Computed values

DFT (r2SCAN) gives Ba5Ga5Cd in P-6m2 a volume of 31.8 A^3/atom.
hybrid DFT (HSE06) predicts that Ta3VMoC5 (tantalum vanadium molybdenum carbide) in Cm has a volume of 10.5 A^3/atom.
DFT-PBEsol predicts that La2Cu2AlGa5 intermetallic in Amm2 (uniaxial strain ε = -1.2% along [001]) has a volume of 18.6 A^3/atom.
PET-MAD-S 1.6 (machine-learned potential) predicts that Y6Ru4ZnCd intermetallic in P4/mmm (uniaxial strain ε = -2.25% along [001]) has a volume of 20.9 A^3/atom.
r2SCAN+rVV10 predicts that PtCo2Ge4 (platinum cobalt germanide) in R-3m has a volume of 14.7 A^3/atom.
PET-OMAD-S (machine-learned potential) predicts that V2MoGe2 (vanadium molybdenum germanide) in P4/mbm has a volume of 14.1 A^3/atom.
hybrid DFT (HSE06) predicts that Zr4SnC2Se in P-6m2 (-0.75% equibiaxial strain in (0001)) has a volume of 16.9 A^3/atom.
DFT-PBEsol gives Ag2Al intermetallic in Pmmn (-0.5% equibiaxial strain in (001)) a volume of 16.2 A^3/atom.
DFT-PBEsol predicts that Ir4AgCu intermetallic in Amm2 (uniaxial strain ε = +2.4% along [010]) has a volume of 14.2 A^3/atom.
HSEsol predicts that ScCr2Ge2 (scandium chromium germanide) in I4/mmm (-0.5% equibiaxial strain in (001)) has a volume of 16.7 A^3/atom.
DFT (r2SCAN) predicts that TiRu2MoN4 (titanium ruthenium molybdenum nitride) in P-3m1 (under 6 GPa) has a volume of 9.8 A^3/atom.
OFR2 predicts that SrPbMo2O8 (strontium lead molybdenum oxide) in I-4 (uniaxial strain ε = -1.6% along [001]) has a volume of 14.5 A^3/atom.
DFT-PBEsol gives Sc2InSe (scandium indium selenide) in R3m a volume of 21.9 A^3/atom.
PET-MAD-S 1.6+D3(BJ) (machine-learned potential) gives xenon (Xe) in P63/mmc (under 6 GPa) a volume of 38.9 A^3/atom.
OFR2 gives Mg2Ga intermetallic in P-62c (under 4 GPa) a volume of 18.0 A^3/atom. As measured, Mg2Ga (P-62c) at ambient pressure has a volume of 20.15 Å³/atom (diffraction).
optB88-vdW predicts that C9H11NO3 in P1 has a volume of 8.8 A^3/atom. As measured, it has a volume of 9.32 Å³/atom (173 K, diffraction).
DFT-PBEsol gives NbMoWPt2Si6 in P1 (ordered, space group P1, 100% unlike pairs) a volume of 14.3 A^3/atom.
EAM (force field) predicts that CoPt2Cu3 intermetallic in Pmmm (+1.5% equibiaxial strain in (001)) has a volume of 12.5 A^3/atom.
vdW-DF2 predicts that rhombohedral graphite (carbon) in R-3m (uniaxial strain ε = +1.5% along [11-20]) has a volume of 9.5 A^3/atom. Experimentally, unstrained C (R-3m) has a volume of 8.74 Å³/atom (diffraction).
r2SCAN+D3(BJ) gives TaW3S5Se3 in Cm (+2% equibiaxial strain in (100)) a volume of 19.9 A^3/atom.
DFT (r2SCAN) gives Zr2VNiGe2 (zirconium vanadium nickel germanide) in P-4m2 (remark: doubtful) a volume of 16.5 A^3/atom.
DFT-PBEsol gives KRbNaHoF6 in P4/nmm a volume of 17.7 A^3/atom.
Stillinger-Weber (force field) predicts that Cd5SSeTe3 in R3m (+1.5% equibiaxial strain in (0001)) has a volume of 31.3 A^3/atom.
DFT-PBEsol predicts that Ti6CuGa2 in P-62m has a volume of 15.7 A^3/atom.
DFT-PBEsol predicts that tantalum dioxide (TaO2) in I41/amd has a volume of 11.6 A^3/atom. As measured, TaO2 (I41/a) has a volume of 11.31 Å³/atom (diffraction).
PET-OMAD-S (machine-learned potential) predicts that La4AgZn2Al intermetallic in C2/m (atomic ordering with C2/m symmetry) (remark: doubtful: it relaxed to a cell whose proportions differ from the given one's by over 8%) has a volume of 25.5 A^3/atom.
vdW-DF3-opt2 predicts that palladium(II) selenide (PdSe) in P63mc has a volume of 21.9 A^3/atom. When PdSe (P42/mbc) is measured, the volume is 19.50 Å³/atom (153 K, diffraction).
r2SCAN+D3(BJ) gives C2H6Hg2O6S2 in C2/c (under 3 GPa) a volume of 11.1 A^3/atom.
DFT-PBEsol gives Hf3C2N in P-3m1 a volume of 11.9 A^3/atom.
MACE-MPA-0 (machine-learned potential) predicts that KCu2AsO4 in I222 has a volume of 15.5 A^3/atom.
rev-vdW-DF2 gives Cu5PtNi2 intermetallic in I4/mmm a volume of 11.9 A^3/atom.
HSE06+D3 predicts that Ga3AlSe3S in P3m1 (+0.75% equibiaxial strain in (0001)) has a volume of 24.6 A^3/atom.